Sc2SnO5 (space group P-1), no spin / r²SCAN / energy of formation -3.0 eV/atom
orthorhombic ordered Zr0.5Ti0.5MnGe (space group No. 38) / r²SCAN / net moment 0.9 μB/atom
Ti2V5Al (space group P4/mmm) / PBEsol / volume 14 Å³/atom
orthorhombic BaFeN (space group No. 63) / r²SCAN / density 5.03 g/cm³ / energy above competing phases 93 meV/atom / cohesive energy 4.31 eV/atom
CuAl2-type FeSn2 / r²SCAN / density 8.45 g/cm³ / cohesive energy 3.60 eV/atom / states at Fermi level 0.184 per eV per atom
rhombohedral Li2SrIn2Ge2 (space group No. 166), (10-14) surface / r²SCAN / surface energy 0.5 J/m2
rhombohedral Pt3P7 (space group No. 148) / r2SCAN+rVV10 / net moment 0.0 μB/atom
orthorhombic CoNi2Ge2 (space group No. 19) / r²SCAN / net moment 0.0 μB/atom
monoclinic HfV2O5 (space group No. 9) / r2SCAN+U / volume 11 Å³/atom
rock-salt MgS (space group Fm-3m) / the RPA on formation and cohesion (on r2SCAN's orbitals) / formation energy by the RPA -1.76 eV per atom / cohesive energy by the RPA 3.81 eV per atom; vs lab value: formation enthalpy = -351 kJ/mol, or -1.82 eV/atom (rock-salt, 298 K), cohesive energy = 4.04 eV per atom (with the zero-point energy taken out)
orthorhombic TiNb2S4 (space group No. 51) / r2SCAN+rVV10 / shear modulus 80 GPa / Young's modulus 193 GPa
monoclinic CaMgGe2 (space group No. 14) / r²SCAN / volume 22 Å³/atom
Cs3Na2Al3TiF18 (space group Cm) / r²SCAN / density 3.20 g/cm³ / energy above competing phases 40 meV/atom / cohesive energy 4.88 eV/atom
Sr2HfZn (space group P4/nmm) / r²SCAN / density 4.81 g/cm³ / energy above competing phases 12 meV/atom / cohesive energy 2.97 eV/atom / states at Fermi level 0.49 per eV per atom
monoclinic SiSe (space group No. 5) / r2SCAN+rVV10 / calculated least direct gap 1.27 eV
tetragonal LaMnC (space group No. 129) / r2SCAN+rVV10 / energy of formation -0.2 eV/atom
orthorhombic Bi2O3 (space group No. 43), spin polarisation off / r²SCAN / density 8.74 g/cm³ / cohesive energy 3.75 eV/atom; vs lab value: Bi2O3 (bismite, P21/c): density = 9 g/cm³; Bi2O3 (monoclinic, P21/c): cohesive energy = 3.573 eV per atom (0 K)
orthorhombic TiCoH3 (space group No. 63) / r²SCAN / shear modulus 81 GPa / Young's modulus 207 GPa
hexagonal NaSrSb (space group No. 189) / HSE06 / calculated least direct gap 1.58 eV
monoclinic Fe2SBr2 (space group No. 11) / r2SCAN+rVV10 / density 4.43 g/cm³ / energy above competing phases 24 meV/atom / cohesive energy 3.79 eV/atom
monoclinic Cu2MgSiTe3S (space group No. 8) / r2SCAN+rVV10 / density 4.97 g/cm³ / energy above competing phases 88 meV/atom / cohesive energy 3.59 eV/atom
monoclinic In2BiSb (space group No. 10), (101) surface / r2SCAN+rVV10 / work function 4.7 eV
triclinic Cs4K4CrO5(N3)3F (space group No. 1) / r2SCAN+rVV10 / bulk modulus 20 GPa
trigonal HfFe3As4 (space group No. 164) / r2SCAN+rVV10 / volume 16 Å³/atom